At the PBEsol level, Na3InCl6 [R3] (at 4 GPa) shows a cell volume per atom of 21.9 Å³/atom.
At the r2SCAN level, wurtzite ZnTe [P6₃mc] shows a cell volume per atom of 28.6 Å³/atom. Experimentally, it has a volume of 27.59 Å³/atom (diffraction).
According to AM05, Y₂ZrC₃ [P-3m1] (keeping the Y₂ZrN₃ lattice) has a mean density of states in a window of roughly ±0.2 eV centred on E_F of 0.552 states/eV per atom.
According to rev-vdW-DF2, Hf₂VSe₃Te₃ [P3m1] (keeping the Hf₂TaSe₃Te₃ lattice) has a mean density of states in a window of roughly ±0.2 eV centred on E_F of 0.446 states/eV per atom, an electron spin polarization in an energy window around E_F of 54.24 % and a maximum atom-resolved spin moment of 1.342 μB.